First-principles data

crystal; space group; case; theory; remark; result; measured
Ti4Tl3InSn4 intermetallic; Cm; -; PET-OMat-S (machine-learned potential); doubtful: the cell and its end members may not have kept one structure; energy of mixing from TiInSn and TiTlSn in the Cmcm structure 84.60 meV/atom; -
Hf2MoPt intermetallic; Fm-3m; -; DFT (LDA); -; density of states within about 0.4 eV of the Fermi level 0.429 states/eV per atom; -
MgScGa intermetallic; Pnma; (001) face, 12.4 Å film; DFT (LDA); -; work function 4.1 eV; -
HfZrS3Se; C2/m; sheet, 2 layers; DFT (LDA); -; ionization potential 6.2 eV; -
Sr2PdCu3Sn4 intermetallic; P-4m2; neutral antisite palladium on the tin sublattice (site 2 of 3), 30-atom cell; OFR2; -; density of states within about 0.4 eV of the Fermi level 0.439 states/eV per atom; -
AuAg2SiSe4; I-42m; (100) surface, 14.4 Å film; BEEF-vdW; -; computed band gap 0.0 eV; -
barium magnesium phosphide (Ba2MgP2); Cmc21; (100) face, 6.6 Å film; hybrid DFT (HSE06); -; computed smallest direct gap 0.786 eV; -
L10 VPt(110) surface; -; 13.2 Å film; hybrid DFT (HSE06); -; density of states within about 0.2 eV of the Fermi level 0.705 states/eV per atom; -
hafnium telluride (Hf5Te4); I4/m; (110) face, 7.5 Å film; DFT (PBEsol); -; density of states within about 0.2 eV of the Fermi level 0.378 states/eV per atom; -
palladium tin germanide (Pd7SnGe2); Fmmm; substitutional silver on the palladium site (11-fold site), 1 in 21; DFT (r2SCAN); -; density of states within about 0.4 eV of the Fermi level 0.337 states/eV per atom; -
Pt5Se6Te4; P-3m1; Nb substituting for Pt (next to 3 Se and 3 Te), 1 in 20; TM; doubtful: it includes the strain energy of another functional's geometry; substitution energy 0.1 eV; -
baddeleyite-type titanium dioxide(010) surface; P21/c; 7.3 Å film; MACE-MPA-0 (machine-learned potential); -; surface energy 1.3 J/m²; TiO2 (rutile, P42/mnm): mean surface energy = 2.2 J/m² (surface enthalpy)
wurtzite CdS; P63mc; Ca substituting for Cd, 1 in 18; r2SCAN+D3(BJ); -; "computed widest gap near the Fermi level 1.797 eV; computed gap between filled and empty levels 1.797 eV"; undoped CdS (P63mc): band gap = 2.5 eV
indium gallium aluminum nitride (In3GaAl4N8); P3m1; substitutional oxygen on the nitrogen site (site 2 of 8), 1 in 32; MACE-MPA-0 (machine-learned potential); -; substitution energy -2.2 eV; -
cadmium mercury telluride (Cd2HgTe3); Pmn21; (010) face, 13.8 Å film; DFT (LDA); -; electron affinity 4.3 eV; -
GeSi15; Pmm2; -; DFT (PBEsol); -; "computed widest gap near the Fermi level 0.423 eV; computed gap between filled and empty levels 0.423 eV"; -
La2Cu4Zn3Ga intermetallic; P-4m2; neutral missing zinc atom (4-fold site), 30-atom cell; DFT (LDA); -; density of states within about 0.4 eV of the Fermi level 0.654 states/eV per atom; -
gamma-Nb4N3; I4/mmm; substitutional fluorine on the nitrogen site (site 1 of 2), 1 in 15; DFT (PBEsol); -; substitution energy 1.3 eV; -
CdZn2SSe2; I-4m2; -; DFT (r2SCAN); -; mean electron mass 0.13 electron masses; -
Pb6SSe4Te; P1; neutral antisite tellurium on the selenium sublattice (site 4 of 4), 36-atom cell, from the pure elements; DFT (PBEsol); -; defect formation energy 0.4 eV; -
iridium germanide (IrGe2); Fm-3m; -; hybrid DFT (HSE06); -; density of states within about 0.4 eV of the Fermi level 0.363 states/eV per atom; -
Zr3Zn4In2 intermetallic; C2/m; -; vdW-DF-C09; -; computed band gap 0.0 eV; -
RuPd5GeSi2(110) surface; Amm2; 5.2 Å film; DFT (r2SCAN); -; work function 4.5 eV; -
yttrium nickel copper silicide (YNiCuSi2); I-4m2; (100) face, 5.9 Å film; hybrid DFT (HSE06); -; computed band gap 0.0 eV; -
Mg3IrCu2 intermetallic; P-3m1; neutral antisite copper on the magnesium sublattice (next to 5 Cu and 3 Ir), 48-atom cell, from the pure elements; DFT (PBEsol); -; defect formation energy 0.7 eV; -
mercury vanadium oxide (HgVO3); P-1; 2D sheet, 2 layers; EV93; doubtful; mean electron mass 4.97 electron masses; -
ScSbO4; P21/c; -; M06-HF; -; median energy of the optical transitions 18.62 eV; -
lanthanum cobalt carbide (LaCoC); P42/mmc; neutral missing carbon atom, 24-atom cell, from the pure elements; hybrid DFT (HSE06); doubtful: it includes the strain energy of another functional's geometry; defect formation energy -3.2 eV; -
NbNi2; I4/mmm; (001) surface, 7.8 Å film; MACE-MPA-0 (machine-learned potential); -; surface energy 2.3 J/m²; -
seligmannite (CuPbAsS3); -; neutral missing arsenic atom (site 2 of 2), 24-atom cell; DFT (LDA); doubtful; "net spin moment of the cell 0.386 μB; largest spin moment on one atom 0.278 μB"; -
Co4PtAl5; P4/mmm; -; PET-OMat-S (machine-learned potential); -; volume 12 Å³ per atom; -
Sr6N2OF3; C2/m; neutral F vacancy (site 1 of 2), 36-atom cell; DFT (r2SCAN); -; density of states within about 0.4 eV of the Fermi level 0.252 states/eV per atom; -